DFT results

| formula | space group | expt. | functional | result |
|---|---|---|---|---|
| orthorhombic CeSi (cerium monosilicide) | Pnma, orthorhombic | a = 8.301, b = 3.966, c = 5.965 Å (295 K, neutron powder diffraction, on the paper's own axes) | optB88-vdW | a 8.227 Å; lattice parameter b 3.899 Å; c lattice constant 5.884 Å |
| chalcopyrite copper gallium ditelluride | - | a = 5.99, c = 11.9 Å | LAK | a 6.157 Å; c lattice constant 12.260 Å |